{"compound": "Rb2NaInF6", "space_group": "Fm-3m", "system": "on the lattice of Cs2NaInF6", "method": "DFT (PBEsol)", "compression modulus [GPa]": 28}
{"compound": "zincblende beryllium telluride", "system": "at 6 GPa", "method": "DFT (PBEsol)", "compression modulus [GPa]": 83, "experiment": "BeTe (zinc blende (B3), F-43m) at ambient pressure: bulk modulus = 66.8 GPa (powder, 300 K)"}
{"compound": "tetragonal NiAgRu2", "space_group": "I4/mmm", "method": "DFT (PBEsol)", "compression modulus [GPa]": 243}
{"compound": "cubic LuRu", "space_group": "Pm-3m", "method": "DFT (PBEsol)", "compression modulus [GPa]": 141}
{"compound": "cubic aluminum antimonide", "space_group": "F-43m", "system": "at 4 GPa", "method": "DFT (PBEsol)", "compression modulus [GPa]": 71, "experiment": "AlSb (F-43m) at ambient pressure: bulk modulus = 58.1 GPa"}
{"compound": "HfTiGe2", "space_group": "P4/mmm", "method": "r2SCAN meta-GGA", "compression modulus [GPa]": 117}
{"compound": "rocksalt strontia", "system": "at 12 GPa", "method": "DFT (PBEsol)", "compression modulus [GPa]": 146, "experiment": "SrO (rock salt, Fm-3m) at ambient pressure: bulk modulus = 91.21 GPa (single crystal, 298 K, adiabatic, ultrasonic pulse)"}
{"compound": "VGeSi", "space_group": "I4mm", "method": "PET-OMAD-S (machine-learned potential)", "compression modulus [GPa]": 158}
{"compound": "antifluorite lithium selenide", "system": "at 3 GPa", "method": "DFT (PBEsol)", "compression modulus [GPa]": 47}
{"compound": "fluorite-type AuIn2", "method": "PET-OMAD-S (machine-learned potential)", "compression modulus [GPa]": 68}